Calculated properties

Y2Sc2Cu4O4Te3Se (space group I4mm, No. 107) by r²SCAN => mean atomic volume 17.3 Å³/atom
KC2N2I (space group C2/m, No. 12), B_C, site fraction 1/8 by r2SCAN+D4 => net spin magnetic moment per cell 1 μ_B, max. atomic spin moment ms 0.333 μ_B
ZrSn2O6 (space group P-31m, No. 162), Va_Sn^{×}, 27-atom supercell, elemental reference states by r²SCAN => formation energy E_f 11.77 eV
(010) InGaSb2 surface (space group Pmc2_1, No. 26), slab thickness = 7.7 Å by MS0 (remark: doubtful: it includes the strain energy of another functional's geometry) => surface energy γ 0.43 J/m2
(10-11) Ir2PdSn4 surface (space group R-3m, No. 166), slab thickness = 10.8 Å by HSE06 => WF 4.32 eV
(110) Ti2RhS4 surface (space group C2/m, No. 12), slab thickness = 9.7 Å by LDA => WF 4.99 eV
CaHf3Pd12 (space group P4/mmm, No. 123) by r²SCAN => a 4.000 Å, unit cell dimension c 16.09 Å
VSe5 (space group Cmcm, No. 63), two-dimensional crystal, 1-layer slab by LDA => WF 4.59 eV
Sb4STe5 (space group Pm, No. 6), As_Te (site 2 of 5), site fraction 1/20 by r2SCAN+D3(BJ) => a 7.348 Å, cell parameter along the b axis 4.206 Å, unit cell dimension c 10.40 Å, mean dopant-site bond length (CN = 6) 3.039 Å, change in cell volume per atom -1.400 %
(110) InGa2Al2N5 surface (space group I4mm, No. 107), slab thickness = 4.3 Å by r²SCAN => surface energy γ 1.02 J/m2
wurtzite cadmium sulphide (space group P6_3mc, No. 186) by r2SCAN+D3(BJ) => calculated width of the largest electronic gap close to EF 1.670 eV, calculated gap between the highest occupied and lowest unoccupied levels 1.670 eV [experiment: band gap 2.42 eV]
(10-10) MgIr2 surface (space group P6_3/mmc, No. 194), slab thickness = 8.9 Å by HSE06 => DOS within ~0.2 eV of EF 0.480 states/eV per atom
(100) Be3ZnO4 surface (space group I-42m, No. 121), slab thickness = 10.0 Å by HSE06 => conduction band minimum below the vacuum level 5.69 eV
(010) Hf2ZrTiN4 surface (space group C2/m, No. 12), slab thickness = 7.9 Å by r²SCAN => WF 3.36 eV
Sn7Ge6Si3 (space group P3m1, No. 156), Va_Sn^{×} (site 6 of 7), supercell of 48 atoms by r²SCAN => DOS within ~0.4 eV of EF 0.166 states/eV per atom
Sn4Sb2Te5Se3 (space group P1, No. 1) by GGA-PBEsol => heat of formation -0.19 eV atom⁻¹